DFT (PBEsol) gives Al2O3 (C2/c) a formation energy of -3.05 eV per atom. In experiments on Al2O3 (phase not stated), the formation enthalpy is -1676 kJ/mol (298.15 K).
a learned potential, on a structure that the potential relaxed and DFT didn't predicts that Na3Bi2O6 (C2) has a volume by a learned potential, on a structure that it relaxed and DFT didn't of 14.56 Å³ per atom, a formation energy by a learned potential, on a structure that it relaxed and DFT didn't of -1.345 eV per atom and an energy above rivals by a learned potential, on a structure that it relaxed and DFT didn't of 53 meV per atom.
hybrid DFT (HSE06) predicts that Ag16Cd7Mn2Sn7Te24S6I2 (Cm) has a computed least direct gap of 0.74 eV.
DFT (r2SCAN) gives RbTa8C4Se8 (R3m) a bulk modulus of 45 GPa.
band alignment in G0W0 (on r2SCAN's bands) predicts that a (0001)-oriented Cs2Ba2SrO4 surface (R-3m) has an ionisation energy by G0W0 of 2.76 eV and an electron affinity by G0W0 at the most stable face of -0.39 eV.
hybrid DFT (HSE06) predicts that Y2CoMnO6 (Cm) has a formation energy of -2.67 eV per atom.
r2SCAN+rVV10 predicts that RbSeS (P-1) has a density of 3.41 g/cm³, an energy above competing phases of 41 meV/atom and a cohesive energy of 2.99 eV/atom.
DFT (r2SCAN) gives a (1 0 0)-oriented cubic Laves phase CuBe2 surface a surface energy of 2.67 J/m².
DFT (r2SCAN) gives the (01-1) surface of Li12OsMo5O24 (P1) a surface energy of 0.45 J/m².
r2SCAN+rVV10 predicts that PbSnTe2 (R-3m) has a density of 7.32 g/cm³, an energy above competing phases of 5 meV/atom and a cohesive energy of 3.28 eV/atom.
DFT (r2SCAN) gives the (0001) surface of Co3Ni2BeGe3 (P63/mmc) a surface energy of 1.15 J/m².
hybrid DFT (HSE06) gives NbO(PO4) (P212121) a computed least direct gap of 4.35 eV and a computed band gap with spin-orbit coupling of 4.28 eV.
G0W0@r2SCAN gives RbKLi2O2 (P4/nmm) a computed band gap by G0W0 of 4.83 eV.
DFT (r2SCAN) gives SrLaSc3RuSn2 (Pnma) a shear modulus of 24 GPa and a Young's modulus of 62 GPa.
the study of a defect (r2SCAN, along one configuration coordinate) gives lithium incorporated on the zinc sublattice (Li_{Zn}) in CuZn10Ga3Al4V6N24 (P1) a room-temperature width of the acceptor's emission band of 0.30 eV and a defect's Huang-Rhys factor of 3.3.
DFT (r2SCAN) predicts that a (1 0 0)-oriented Ba15GdMgSc15O40 surface (P1) has a surface energy of 1.08 J/m².
r2SCAN+rVV10 gives Y2SeS2 (Ibca) a shear modulus of 26 GPa and a Young's modulus of 68 GPa.
DFT (r2SCAN) gives Ta2CS (P63/mmc) a volume of 13.7 Å³ per atom.
r2SCAN+rVV10 predicts that PtAs2 (Pbca) has a density of 10.48 g/cm³, an energy above competing phases of 26 meV/atom and a cohesive energy of 4.65 eV/atom. When PtAs2 (sperrylite, Pa-3) is measured, the density is 10.5 g/cm³.
r2SCAN+rVV10 predicts that CaTh2N3F (R-3m) has a formation energy of -2.28 eV per atom.
r2SCAN+rVV10 gives HgHfSe2 (P-3m1) a magnetic moment of 0.00 μB per atom.
hybrid DFT (HSE06) gives K2Os2O9 (C2/c) a computed least direct gap of 2.95 eV.
the study of adsorption in BEEF-vdW (on RPBE's structures) gives a (0001)-oriented CuTi4Te8 surface (P3m1) (slab: large) a spread of the adsorption energy of Cl over BEEF-vdW's ensemble of 0.33 eV.
r2SCAN+rVV10 gives alpha-ZnP2 a volume of 19.4 Å³ per atom. In the lab, it shows a volume of 19.82 Å³/atom (diffraction).